First-principles data

We ran HSEsol on iron(II) orthosilicate olivine and found that its enthalpy of formation is -2.20 eV/atom. Measurements on Fe2SiO4 (Pnma) find a formation enthalpy of -1481.6 kJ/mol, or -2.1937 eV/atom (olivine, 298.15 K).

When perovskite erbium ferrite is calculated with revPBE+D3 (remark: of the electrons alone, at long wavelengths), the optical refractive index is 3.37 and the birefringence magnitude is 0.224.

When Bi2Hg3S2Cl8 in C2/m (on the r2SCAN+rVV10 structure) is calculated with HSE, the calculated energy gap is 4.04 eV. In experiments on it, the band gap is 3.26 eV (optical measurement).

We ran r2SCAN+D3 on RbCoF3 in Pm-3m (remark: with PBEsol+U's ε∞) and found that its NAC-corrected ω_max at Γ is 475 cm-1.

We ran PBE0 on L12 FeNi3 in Pm-3m and found that its enthalpy of formation is -0.25 eV/atom.

We ran r2SCAN+D3 on SmPO4 in P21/c and found that its enthalpy of formation is -3.31 eV/atom. In experiments on it, the formation enthalpy is -1966 kJ/mol (monazite, powder, 298.15 K, high temperature drop solution calorimetry).

When CaFeO6Si2 in C2/c is calculated with r2SCAN0, Reuss's bound, as under hydrostatic pressure, the compression modulus is 117 GPa. When it is measured, the bulk modulus is 120 GPa (hedenbergite, single crystal, 298 K, adiabatic).

We ran RPA on full-Heusler Ru2SiTi (using the r²SCAN-relaxed structure) and found that its E_coh is 6.44 eV/atom.

When brucite MDH in P-3m1 is calculated with r2SCAN+rVV10, the static k value is 7.5. In the lab, it shows a static permittivity of 8.9 (brucite).

We ran r2SCAN+D3 on barium zinc fluoride (BaZnF4) in Cmc21 and found that its enthalpy of formation is -3.43 eV/atom.

We ran vdW-DF3-opt2 on rock-salt CrN in Fm-3m and found that its compression modulus is 266 GPa. Experiment gives CrN (Fm-3m) a bulk modulus of 257 GPa (powder, 300 K, synchrotron X-ray diffraction in a large-volume press).

When antigorite (H62Mg48O147Si34) is calculated with r2SCAN0, the calculated energy gap is 7.52 eV.

We ran HSEsol on BrCsI2Pb in Pnma and found that its enthalpy of formation is -1.21 eV/atom.

When vanadium aluminium carbide MAX phase is calculated with r2SCAN+rVV10, the atomic volume is 11.8 Å³/atom.

When B1 rubidium fluoride is calculated with r²SCAN, the E_coh is 3.67 eV/atom. Measurements on it find a cohesive energy of 169.8 kcal/mol.

We ran GGA-PBE on rock-salt lanthanum mononitride in Fm-3m and found that its longitudinal sound speed is 5.60 km s⁻¹, its transverse acoustic velocity is 3.15 km s⁻¹ and its θ_Debye is 393 K. As measured, it has a Debye temperature of 300 K (B1, calorimetric, computed per mole of metal atoms, not per mole of all atoms, low-temperature specific heat).

We ran r²SCAN on Ge3Mo5 in P63/mcm and found that its unit-cell parameter a is 7.419 Å and its lattice constant c is 5.108 Å.

We ran r²SCAN on alpha-anhydrous beryllium sulfate and found that its enthalpy of formation is -1.96 eV/atom. When it is measured, the formation enthalpy is -288.05 kcal/mol (α, 298 K).

When B2Co3Y in P6/mmm is calculated with MS2 (remark: in its own antiferromagnetic order), the magnetization M is 0.00 μB per atom.

We ran revPBE+D3 on 2H-tungsten(IV) selenide and found that its NAC-corrected ω_max at Γ is 311 cm-1.

We ran G0W0 from r2SCAN on B2O10Pb4S in P21/c (using the r²SCAN-relaxed structure) and found that its calculated direct band gap is 5.15 eV. Experiment gives B2O10Pb4S (P21/c) a band gap of 4.03 eV (monoclinic).

We ran HSE on corundum (aluminium oxide) and found that its enthalpy of formation is -3.14 eV/atom. Measurements on Al2O3 (R-3c) find a formation enthalpy of -1675.7 kJ/mol (corundum, single crystal, 298.15 K, combustion calorimetry).

When tetragonal KN3 in I4/mcm is calculated with HSE06+D3, the enthalpy of formation is -0.16 eV/atom. As measured, it has a formation enthalpy of -0.33 kcal/mol.

We ran PBEsol-1/2 on Mo4O15Y2 in P21/c (using the r²SCAN-relaxed structure) and found that its calculated direct band gap is 4.55 eV.